First-principles data

## TiCo6Ge3Si3 (P3m1)
AM05 results
density of states within about 0.4 eV of the Fermi energy: 0.784 states/eV per atom
maximum atom-resolved spin moment: 0.000 Bohr magnetons

## Hf2ZrS6, sheet
hybrid DFT (HSE06) results
ionization potential (IP): 6.9 eV

## HfZrN2Br2, sheet
DFT (r2SCAN) results
electron affinity (EA): 4.3 eV

## polar orthorhombic zirconium dioxide, biaxial ε_∥ = +3%, (100) plane
DFT (PBE) results
static dielectric constant: 36
expt.: ZrO2 (phase not stated): static permittivity = 24 (approximate, gate dielectric)

## Ni2AgGe (Fm-3m), in the unit cell of Ni2ZnGe
DFT (PBEsol) results
net magnetic moment μ: 0.0 μB/atom

## ordered SnS0.5Se1.5 (P-3m1), biaxial ε_∥ = +1%, (0001) plane
r2SCAN+D3(BJ) results
computed direct gap E_g,dir: 1.315 eV

## Mn2PtNi5 (Cmmm), +2% uniaxial deformation along [100]
DFT (PBEsol) results
maximum distance from Ni to its first-shell neighbors: 2.636 Å
mean transverse normal strain: -0.698 %

## hexagonal CsMgCl3 (P63/mmc), -3% biaxial strain in the (0001) plane
hybrid DFT (HSE06) results
computed energy gap: 6.7 eV
expt.: unstrained CsMgCl3 (P63/mmc): band gap = 8.5 eV